Within DFT-PBE, MnCuHg2 (P4/mmm, no. 123) is found to have a density of states within about 0.2 eV of the Fermi level of 0.600 states/eV per atom, a spin polarisation near the Fermi level of -50.02 % and a largest spin moment on one atom of 3.817 μB.

Within DFT (LDA), MoSeO4 (P2/m, no. 10) (at 2.5 GPa) is found to have a volume of 11.2 Å³ per atom.

Within PET-MAD-S 1.6 (machine-learned potential), Ti2SiGe (Pmma, no. 51) (remark: doubtful: it relaxed to a cell whose proportions differ from the given one's by over 8%) is found to have a volume of 17.0 Å³ per atom.

Ta2AsP (Imm2) was studied in DFT-PBE, where its lowest optical phonon at the zone centre (negative if imaginary) equals 126.6 cm⁻¹.

face-centered cubic Cu was studied in DFT-PBE, where its transverse speed of sound in a polycrystal equals 2.399 km/s and its elastic Debye temperature equals 350.4 K. In the lab, it shows a transverse speed of sound of 2.27 km/s (approximate) and a Debye temperature of 343 K (fcc).

WTaS3Se (P3m1) was studied in DFT (LDA), where its formation energy equals -1.01 eV per atom.

Within DFT-PBEsol, TaWMoP3 (P-6m2, no. 187) is found to have a density of states within about 0.4 eV of the Fermi level of 0.406 states/eV per atom.

HfSnO4 (Cmmm) (+1.6% biaxial strain in the (010) plane) was studied in DFT-PBEsol, where its energy relative to the unstrained cell equals 10.10 meV/atom and its mean in-plane stress, positive in tension equals 8.286 GPa.

Within DFT-PBE, an isolated sheet of HfSnSe2Te2 (+3% biaxial strain in its plane) is found to have a density of states within about 0.2 eV of the Fermi level of 0.267 states/eV per atom and a mean in-plane stress, positive in tension of 1.336 N/m.

Within DFT-PBE, Li2SrNb2O7 (I4/mmm, no. 139) (+1% biaxial strain in the (001) plane) is found to have a volume of 12.3 Å³ per atom. Experiment gives unstrained Li2SrNb2O7 (I4/mmm) a volume of 11.76 Å³/atom (diffraction).

Within PET-OMAD-S (machine-learned potential), CuZr2 (I4/mmm, no. 139) (remark: without LO-TO splitting) is found to have a highest zone-center phonon of 200 cm⁻¹.

MgAg2 (Cmcm) (at 4 GPa) was studied in PBE+D3(BJ), where its calculated band gap equals 0.00 eV.

Within DFT-PBE, Si5C4Ge (Cm, no. 8) (+0.5% uniaxial strain along [100]) is found to have a density of states within about 0.2 eV of the Fermi level of 0.098 states/eV per atom, an energy relative to the unstrained cell of 0.339 meV/atom and a uniaxial stress, positive in tension of 1.718 GPa.

Mn3InC (Pm-3m) was studied in DFT-PBEsol, where its spin polarisation near the Fermi level equals -34.20 % and its largest spin moment on one atom equals 1.327 μB.

CdSnS2 (P4/nmm, no. 129) was studied in DFT-r2SCAN, where its calculated band gap equals 0.00 eV.

Within DFT (LDA), Y2HfSiO7 (Cm, no. 8) (+0.5% uniaxial strain along [001]) is found to have a volume of 14.0 Å³ per atom.